| Compound | Space group | System | Functional | Remark | Result | measured |
|---|---|---|---|---|---|---|
| Gd-Ag-Zn compound Gd$_2$AgZn | P4/mmm, #123 | +2% equibiaxial strain in (001), other strain components zero | DFT (r2SCAN) | - | density of states within about 0.2 eV of the Fermi level 0.762 states/eV per atom; mean Fermi velocity 3.395 10⁵ m/s; spin polarisation near the Fermi level 19.80 %; largest spin moment on one atom 6.948 μB; energy relative to the unstrained cell 7.360 meV/atom; mean in-plane stress, positive in tension 2.596 GPa | - |
| Ru-Ni-Pt-Ga compound RuNiPtGa | F-43m, #216 | lattice parameters set to RuNiPtAl values | DFT (r2SCAN) | - | density of states within about 0.2 eV of the Fermi level 0.663 states/eV per atom; mean Fermi velocity 3.327 10⁵ m/s; spin polarisation near the Fermi level -31.42 %; largest spin moment on one atom 1.292 μB | - |
| Pt-Pd compound Pt$_2$Pd$_5$ | C2/m, #12 | - | WC | - | density of states within about 0.2 eV of the Fermi level 2.020 states/eV per atom | - |
| Co-Rh compound Co$_3$Rh$_5$ | P4/mmm, #123 | - | DFT (r2SCAN) | - | density of states within about 0.2 eV of the Fermi level 1.057 states/eV per atom; spin polarisation near the Fermi level -28.79 %; largest spin moment on one atom 2.233 μB | - |
| Fe-Ga compound Fe$_4$Ga | I4/m, #87 | - | DFT (r2SCAN) | - | density of states within about 0.2 eV of the Fermi level 0.638 states/eV per atom; spin polarisation near the Fermi level -47.48 %; largest spin moment on one atom 2.581 μB | - |
| LuAgP2 | P4/nmm | - | optB86b-vdW | - | density of states within about 0.2 eV of the Fermi level 0.267 states/eV per atom | - |
| Ta$_5$C$_3$As$_2$ | R-3m, #166 | lattice parameters set to Ta$_5$C$_3$P$_2$ values | r2SCAN+SOC | - | density of states within about 0.2 eV of the Fermi level 0.352 states/eV per atom | - |
| L11 CuPt | - | -1% [11-20] uniaxial strain | AM05 | - | density of states within about 0.2 eV of the Fermi level 0.436 states/eV per atom; mean Fermi velocity 7.267 10⁵ m/s | - |
| 6R-TaSe$_2$ | - | biaxial ε$_∥$ = -1%, (0001) plane | BEEF-vdW | - | density of states within about 0.2 eV of the Fermi level 0.628 states/eV per atom | - |
| CsCl-type InPd | - | - | DFT-PBEsol | - | density of states within about 0.2 eV of the Fermi level 0.345 states/eV per atom; mean Fermi velocity 10.05 10⁵ m/s; shear modulus (Hill average) 33.46 GPa; Young's modulus (Hill average) 92.84 GPa; elastic constant C11 157.2 GPa; elastic constant C12 127.3 GPa | - |
| iron cobalt telluride (FeCo$_2$Te$_4$) | C2/m, #12 | - | DFT (r2SCAN) | - | density of states within about 0.2 eV of the Fermi level 0.384 states/eV per atom; spin polarisation near the Fermi level 11.13 %; largest spin moment on one atom 2.047 μB | - |
| calcium nickel arsenide (Ca$_2$Ni$_3$As) | R-3m, #166 | strained +1.2% in shear between [0001] and [11-20] | DFT (r2SCAN) | - | density of states within about 0.2 eV of the Fermi level 0.540 states/eV per atom; energy relative to the unstrained cell 0.242 meV/atom; shear stress 0.398 GPa | - |
| Cu-Al compound CuAl | Pm-3m, #221 | - | N12 | - | density of states within about 0.2 eV of the Fermi level 0.326 states/eV per atom; mean Fermi velocity 7.850 10⁵ m/s; energy relative to the Cmcm structure 23.27 meV/atom | - |
| calcium lanthanum rhodium oxide (CaLa$_2$RhO$_6$) | R-3, #148 | biaxial ε$_∥$ = -0.75%, (0001) plane | DFT (r2SCAN) | doubtful: the average over energy may be far from the value at the Fermi level itself, and can even change the other way | density of states within about 0.2 eV of the Fermi level 0.493 states/eV per atom | - |
| scandium indium telluride (ScIn$_2$Te$_4$) | R-3m, #166 | - | rev-vdW-DF2 | - | density of states within about 0.2 eV of the Fermi level 0.460 states/eV per atom | - |
| Ti3Pd2PtIn3 | P-62m | +2.4% uniaxial strain along [0001] | DFT (r2SCAN) | - | density of states within about 0.2 eV of the Fermi level 0.429 states/eV per atom; largest spin moment on one atom 0.547 μB; uniaxial stress, positive in tension 2.121 GPa | - |
| YWF6 | Fm-3m | - | SCAN+rVV10 | - | density of states within about 0.2 eV of the Fermi level 1.709 states/eV per atom | - |
| Au-Ag-Cu-Sn compound AuAg$_4$CuSn$_4$ | Pm, #6 | - | DFT (r2SCAN) | - | density of states within about 0.2 eV of the Fermi level 0.298 states/eV per atom | - |
| Ti-Ru compound Ti$_3$Ru | Fm-3m, #225 | - | BEEF-vdW | - | density of states within about 0.2 eV of the Fermi level 1.299 states/eV per atom; mean Fermi velocity 3.004 10⁵ m/s; spin polarisation near the Fermi level -15.13 %; largest spin moment on one atom 1.037 μB | - |
| A15 IrNb$_3$ | - | +2.4% equibiaxial strain in (111), other strain components zero | DFT (LDA) | - | density of states within about 0.2 eV of the Fermi level 0.708 states/eV per atom | - |
| Sr-Mg-Ni-Sn compound SrMgNi$_4$Sn$_2$ | R-3m, #166 | - | DFT-PBEsol | - | density of states within about 0.2 eV of the Fermi level 0.610 states/eV per atom | - |
| La$_6$GeBi$_2$ | Amm2, #38 | - | mBEEF | - | density of states within about 0.2 eV of the Fermi level 1.049 states/eV per atom | - |
| iron germanide (Fe$_3$Ge) | Fm-3m, #225 | FM | DFT (LDA) | - | density of states within about 0.2 eV of the Fermi level 0.795 states/eV per atom; mean Fermi velocity 2.691 10⁵ m/s; spin polarisation near the Fermi level -22.07 %; largest spin moment on one atom 2.547 μB | Fe3Ge (Pm-3m): ordered moment = 2.2 μB (for Fe, by magnetisation measurements) |
| InB3NP3 | Pm | - | GFN1-xTB (tight binding) | - | density of states within about 0.2 eV of the Fermi level 0.146 states/eV per atom | - |
| Ba-Y-Hg compound BaY$_2$Hg$_4$ | Immm, #71 | - | r2SCAN+SOC | - | density of states within about 0.2 eV of the Fermi level 0.645 states/eV per atom | - |
| Mg4Au3Sn | R-3m | on the lattice of Mg4Au3Ga | MS-PBEl | - | density of states within about 0.2 eV of the Fermi level 0.283 states/eV per atom | - |
| Ti-W-Al compound Ti$_2$WAl$_2$ | C2/m, #12 | under an applied pressure of 10 GPa | DFT-PBEsol | - | density of states within about 0.2 eV of the Fermi level 0.660 states/eV per atom | - |
| Zr$_4$HgC$_2$Bi | P-6m2, #187 | - | hybrid DFT (HSE06) | - | density of states within about 0.2 eV of the Fermi level 0.354 states/eV per atom | - |
| Sr-Al-Cd compound Sr$_4$Al$_5$Cd | Amm2, #38 | - | DFT (r2SCAN) | - | density of states within about 0.2 eV of the Fermi level 0.612 states/eV per atom; shear modulus (Hill average) 22.72 GPa; Young's modulus (Hill average) 55.36 GPa; Poisson's ratio (Hill average) 0.218; longitudinal speed of sound in a polycrystal 4.369 km/s; transverse speed of sound in a polycrystal 2.623 km/s | - |
| chromium cobalt platinum nitride (CrCo$_2$PtN) | P4/mmm, #123 | - | DFT (r2SCAN) | - | density of states within about 0.2 eV of the Fermi level 0.736 states/eV per atom; spin polarisation near the Fermi level -12.89 %; largest spin moment on one atom 2.712 μB | - |
| Fe-Sn compound Fe$_3$Sn | P6$_3$/mmc, #194 | - | DFT (r2SCAN) | - | density of states within about 0.2 eV of the Fermi level 0.526 states/eV per atom; spin polarisation near the Fermi level -30.17 %; largest spin moment on one atom 2.611 μB | ordered moment = 2.2 μB (for Fe, saturation magnetisation) |
| IrCu4Ag | P3m1 | +2% uniaxial strain along [11-20] | BEEF-vdW | doubtful: the average over energy may be far from the value at the Fermi level itself, and can even change the other way | density of states within about 0.2 eV of the Fermi level 0.564 states/eV per atom | - |